First-principles data

InNbO₄ [No. 13], Fe(In) defect, substitution level 1/4 by hybrid DFT (HSE06) => theoretical maximum gap around the Fermi energy 3.868 eV, theoretical ε(lowest unoccupied) − ε(highest occupied) 3.868 eV, total spin magnetic moment of the cell 5 μB, largest local magnetic moment (spin contribution) 4.180 μB
ScTaO₄ [No. 14], S(O) defect (next to 1 Sc and 2 Ta), substitution level 1/24 by vdW-DF => theoretical maximum gap around the Fermi energy 2.253 eV, theoretical ε(lowest unoccupied) − ε(highest occupied) 2.253 eV
BaHgSnS₄ [No. 40], Bi(Sn) defect, substitution level 1/4 by hybrid DFT (HSE06) => theoretical maximum gap around the Fermi energy 1.169 eV, theoretical ε(lowest unoccupied) − ε(highest occupied) 0.834 eV, total spin magnetic moment of the cell 1 μB, largest local magnetic moment (spin contribution) 0.286 μB; vs lab value: undoped BaHgSnS4 (Ama2): band gap 2.77 eV (powder)
CdZn₃S₃Te [No. 160], neutral Cd(Zn) defect, supercell of 32 atoms by DD-r2SCANH => theoretical maximum gap around the Fermi energy 2.367 eV, theoretical ε(lowest unoccupied) − ε(highest occupied) 2.367 eV
Cu2CdGeSe4 [Pc] by hybrid DFT (HSE06) (remark: doubtful) => theoretical maximum gap around the Fermi energy 1.034 eV; vs lab value: Cu2CdGeSe4 (α, stannite type, I-42m): band gap 1.29 eV
Cd2Hg2SSe3 [R3m], Te substituting for Se (next to 3 Cd and 1 Hg), 1 in 12 by hybrid DFT (HSE06) => theoretical maximum gap around the Fermi energy 0.465 eV, theoretical ε(lowest unoccupied) − ε(highest occupied) 0.465 eV
BaCaGe [No. 62] by HISS+SOC => theoretical maximum gap around the Fermi energy 0.817 eV, theoretical ε(lowest unoccupied) − ε(highest occupied) 0.817 eV
RbLiZnSe₂ [No. 119], neutral V(Zn) defect, supercell of 25 atoms by mBEEF => theoretical maximum gap around the Fermi energy 3.038 eV, theoretical ε(lowest unoccupied) − ε(highest occupied) 0.000 eV
CuAlSnSe4 [I-4], Br substituting for Se, 1 in 20 by hybrid DFT (HSE06) => theoretical maximum gap around the Fermi energy 0.781 eV, theoretical ε(lowest unoccupied) − ε(highest occupied) 0.781 eV, total spin magnetic moment of the cell 1 μB, largest local magnetic moment (spin contribution) 0.202 μB; vs lab value: undoped CuAlSnSe4 (tetragonal): band gap 1.9 eV
ScAgSe2 [P-3m1], Hg substituting for Ag, 1 in 9 by hybrid DFT (HSE06) => theoretical maximum gap around the Fermi energy 0.473 eV, theoretical ε(lowest unoccupied) − ε(highest occupied) 0.000 eV
MgCu₂SiS₄ [No. 31], Ga(Cu) defect, x_Ga = 25% by hybrid DFT (HSE06) => theoretical maximum gap around the Fermi energy 2.437 eV, theoretical ε(lowest unoccupied) − ε(highest occupied) 2.437 eV; vs lab value: undoped MgCu2SiS4 (orthorhombic, Pmn21): band gap 3.2 eV
Ba2SrCl6 [P-62m], I substituting for Cl (12-fold site), 1 in 36 by hybrid DFT (HSE06) => theoretical maximum gap around the Fermi energy 4.969 eV, theoretical ε(lowest unoccupied) − ε(highest occupied) 4.969 eV
GaAl₅P₃As₃ [No. 25], neutral V(Al) defect (site 1 of 5), supercell of 24 atoms by DFT (PBEsol) => theoretical maximum gap around the Fermi energy 0.800 eV, theoretical ε(lowest unoccupied) − ε(highest occupied) 0.000 eV
Zn₃Al₂Te₆ [No. 146] by DD-RSH-CAM => theoretical maximum gap around the Fermi energy 2.518 eV, theoretical ε(lowest unoccupied) − ε(highest occupied) 2.518 eV
GeBi2S2Te2 [R3m], Pb substituting for Bi (site 1 of 2), 1 in 8 by mBEEF => theoretical maximum gap around the Fermi energy 0.769 eV, theoretical ε(lowest unoccupied) − ε(highest occupied) 0.000 eV
LiSc₂NbN₄ [No. 42], neutral V(N) defect (next to 2 Li, 2 Nb and 2 Sc), supercell of 32 atoms by HISS (remark: doubtful: the moment doesn't fit the electron count, so bands are partly filled on this k-mesh) => theoretical maximum gap around the Fermi energy 1.114 eV, theoretical ε(lowest unoccupied) − ε(highest occupied) 0.000 eV, total spin magnetic moment of the cell 1.593 μB, largest local magnetic moment (spin contribution) 0.078 μB
MgBeSi2P4 [I-4] by DD-r2SCANH => theoretical maximum gap around the Fermi energy 2.095 eV, theoretical ε(lowest unoccupied) − ε(highest occupied) 2.095 eV
Mg₂SiO₄ [No. 36] by HLE17 => theoretical maximum gap around the Fermi energy 5.589 eV, theoretical ε(lowest unoccupied) − ε(highest occupied) 5.589 eV; vs lab value: Mg2SiO4 (forsterite, Pnma): band gap 8.4 eV (single crystal)
Y₃Sc₂In₂N₇ [No. 160], La(Y) defect (site 1 of 3), substitution level 1/9 by r2SCAN+D3(BJ)-ATM => theoretical maximum gap around the Fermi energy 1.222 eV, theoretical ε(lowest unoccupied) − ε(highest occupied) 1.222 eV
Ga₄PAsSb₂ [No. 82] by hybrid DFT (HSE06) => theoretical maximum gap around the Fermi energy 1.276 eV, theoretical ε(lowest unoccupied) − ε(highest occupied) 1.276 eV
BaSbGaS₄ [No. 11], Ge(Ga) defect, substitution level 1/4 by DFT (PBEsol) => theoretical maximum gap around the Fermi energy 1.452 eV, theoretical ε(lowest unoccupied) − ε(highest occupied) 0.000 eV
MgS [No. 136], P(S) defect, substitution level 1/16 by DD-r2SCANH (remark: doubtful) => theoretical maximum gap around the Fermi energy 2.864 eV
In2Al2PAs3 [P3m1] by GW (G0W0@HSE06) => theoretical maximum gap around the Fermi energy 1.430 eV, theoretical ε(lowest unoccupied) − ε(highest occupied) 1.430 eV
CaGa₄O₇ [No. 15], Pd(Ga) defect (site 1 of 2), x_Pd = 6.25% by DFT (PBEsol) (remark: doubtful) => theoretical maximum gap around the Fermi energy 0.988 eV